Static dielectric constant: calculated and measured

columbite-type CaNb2O6
- calculated, PBE: 21.6
- calculated, r2SCAN0: 17.5
- calculated, PBE0: 19.1
- calculated, revPBE: 23.1
- calculated, HSEsol: 18.2
- calculated, PBEsol: 20.3
- calculated, r2SCAN: 19.1
- calculated, HSE06: 19.2
- expt.: 22.8 (298 K, component 11, at 5-500 kHz)
- expt.: 18.1 (powder, microwave dielectric measurement)

orthorhombic GdScO3
- calculated, PBE: 31.3
- calculated, PBEsol: 28.1
- calculated, HSE06: 25.4
- calculated, r2SCAN+D4, with HSE06's ε∞: 25.3
- calculated, B3LYP: 27.6
- calculated, LDA: 26.4
- calculated, revPBE+D3: 28.4
- calculated, PBE0: 25.3
- expt.: 23.8 (capacitance at room temperature)
- expt.: 21 (orthorhombic perovskite, single crystal, 298 K)

Tl2CO3 (C2/m)
- calculated, r2SCAN and r2SCAN+rVV10: 16
- expt.: 17 (at 75 cm wavelength (400 MHz))

alpha-KNO3
- calculated, PBE: 4.96
- calculated, HSE06: 4.64
- calculated, PBE0: 4.67
- calculated, r2SCAN: 4.2
- calculated, PBE+D3: 4.49
- calculated, revPBE: 5.99
- calculated, LDA: 4.23
- calculated, HSEsol: 4.52
- expt.: 4.37 (powder, 293 K, radio-frequency dielectric measurement)
- expt.: 5 (niter)
- expt.: 4.99 (291 K, at 63 MHz, powder value converted to compact solid, high-frequency powder measurement)